First-principles data

evGW0@r2SCAN predicts that half-Heusler PdZrGe has a computed maximum bandgap in the neighbourhood of the Fermi energy of 1.048 eV and a computed occupied-unoccupied gap of 1.048 eV.
PBE0 gives TiSi2-type Al2Ru a computed maximum bandgap in the neighbourhood of the Fermi energy of 1.311 eV and a computed occupied-unoccupied gap of 1.311 eV. Experiment gives it a band gap of 0.3 eV (polycrystal, 95% dense, Arrhenius fit of resistivity above 500 K).
r2SCAN+rVV10 predicts that sodium on the calcium site in Sn2CaO4 in Imma (25% Na doping) has a computed maximum bandgap in the neighbourhood of the Fermi energy of 1.372 eV and a computed occupied-unoccupied gap of 0.000 eV.
HSEsol gives ordered Ge0.75Si0.25 in P2_1/m a computed maximum bandgap in the neighbourhood of the Fermi energy of 0.558 eV and a computed occupied-unoccupied gap of 0.558 eV.
BEEF-vdW predicts that neutral aluminum on the indium site in Al4GaInP6 in P3m1 (cell size N_atoms = 48) has a computed maximum bandgap in the neighbourhood of the Fermi energy of 1.541 eV and a computed occupied-unoccupied gap of 1.541 eV.
HSE06 predicts that a neutral potassium self-interstitial in Cu3KSe2 in C2/m (cell size N_atoms = 36) has a computed maximum bandgap in the neighbourhood of the Fermi energy of 1.000 eV and a computed occupied-unoccupied gap of 0.000 eV.
r2SCAN predicts that gallium on the indium site in BiInO3 (bismuth indate) in R3c (1/8 substitution) has a computed maximum bandgap in the neighbourhood of the Fermi energy of 3.466 eV and a computed occupied-unoccupied gap of 3.466 eV.
HSEsol predicts that Cl substituting for O (next to 1 H and 1 Se) in KHSeO3 in P-1 (1 in 12) has a computed maximum bandgap in the neighbourhood of the Fermi energy of 2.363 eV, a computed occupied-unoccupied gap of 2.363 eV, a net spin magnetic moment per cell of 1 Bohr magnetons and a maximum spin magnetic moment on a single atom of 0.258 Bohr magnetons.
r2SCAN predicts that a neutral bromine vacancy (site 1 of 2) in ReCs2FBr5 in I4mm (cell size N_atoms = 36) (remark: not the ground state) has a computed maximum bandgap in the neighbourhood of the Fermi energy of 0.838 eV and a computed occupied-unoccupied gap of 0.597 eV.
TPSS gives ZrGeO4 in C2/c a computed maximum bandgap in the neighbourhood of the Fermi energy of 4.115 eV and a computed occupied-unoccupied gap of 4.115 eV.
HSE06 gives tetragonal indium monotelluride in I4/mcm (remark: doubtful) a computed maximum bandgap in the neighbourhood of the Fermi energy of 0.292 eV and a computed occupied-unoccupied gap of 0.292 eV. Measurements on it find a band gap of 0.4 eV (tetragonal TlSe-type, 77 K, scanning tunnelling spectroscopy).
PBEsol predicts that fluorine on the oxygen site (next to 2 V) in melilite-type V2CoK2O7 (1/14 substitution) (remark: doubtful) has a computed maximum bandgap in the neighbourhood of the Fermi energy of 0.423 eV.
DD-RSH-CAM gives tellurium on the selenium site (site 3 of 3) in ordered Mg0.5Zn0.5S0.625Se0.375 in P3m1 (1/9 substitution) a computed maximum bandgap in the neighbourhood of the Fermi energy of 3.352 eV and a computed occupied-unoccupied gap of 3.352 eV.
PBE0 predicts that arsenic on the oxygen site (site 3 of 3) in AlWO4 in C2/m (1/24 substitution) has a computed maximum bandgap in the neighbourhood of the Fermi energy of 1.707 eV, a computed occupied-unoccupied gap of 1.707 eV, a net spin magnetic moment per cell of 1 Bohr magnetons and a maximum spin magnetic moment on a single atom of 0.228 Bohr magnetons.
HLE16 gives antimony on the selenium site (site 1 of 2) in Sn3S4Se2 in P3m1 (1/14 substitution) a computed maximum bandgap in the neighbourhood of the Fermi energy of 0.486 eV and a computed occupied-unoccupied gap of 0.000 eV.
PBEsol0 predicts that a neutral tellurium vacancy in ordered Mg0.5Zn0.5Se0.5Te0.5 in R3m (cell size N_atoms = 28) has a computed maximum bandgap in the neighbourhood of the Fermi energy of 2.112 eV and a computed occupied-unoccupied gap of 2.112 eV.
PBEsol predicts that RuLuNaH6 in F-43m has a computed maximum bandgap in the neighbourhood of the Fermi energy of 2.530 eV and a computed occupied-unoccupied gap of 2.530 eV.
HSE06 predicts that a neutral F vacancy (1-fold site) in ThTl2F6 in P-62m (27-atom cell) has a computed maximum bandgap in the neighbourhood of the Fermi energy of 3.677 eV, a computed occupied-unoccupied gap of 0.257 eV, a net spin magnetic moment per cell of 1 Bohr magnetons and a maximum spin magnetic moment on a single atom of 0.064 Bohr magnetons.
r2SCAN+D3(BJ) predicts that a two-dimensional (2D) nanosheet of Mo3Nb2S7Se3 has a computed maximum bandgap in the neighbourhood of the Fermi energy of 1.202 eV and a computed occupied-unoccupied gap of 0.241 eV.
r2SCAN+rVV10 predicts that beryllium on the copper site in chalcopyrite copper gallium sulfide (1/8 substitution) has a computed maximum bandgap in the neighbourhood of the Fermi energy of 1.258 eV and a computed occupied-unoccupied gap of 0.000 eV. Experiment gives undoped CuGaS2 (chalcopyrite, I-42d) a band gap of 2.4 eV (direct).
DD-RSH-CAM gives lithium on the sodium site in double perovskite WLaMgNaO6 in C2/m (1/4 substitution) a computed maximum bandgap in the neighbourhood of the Fermi energy of 6.083 eV and a computed occupied-unoccupied gap of 6.083 eV.
DD-r2SCANH predicts that matlockite-type gadolinium oxychloride has a computed maximum bandgap in the neighbourhood of the Fermi energy of 6.797 eV, a computed occupied-unoccupied gap of 6.797 eV and a maximum spin magnetic moment on a single atom of 6.950 Bohr magnetons.
mBEEF gives gallium on the magnesium site in TlMgKSiTe4 in I222 (1/4 substitution) a computed maximum bandgap in the neighbourhood of the Fermi energy of 1.403 eV and a computed occupied-unoccupied gap of 0.000 eV.
PBEsol gives ordered Mg0.125Cd0.875Se0.5Te0.5 in P3m1 (pair in the far arrangement) a computed maximum bandgap in the neighbourhood of the Fermi energy of 0.310 eV and a computed occupied-unoccupied gap of 0.310 eV.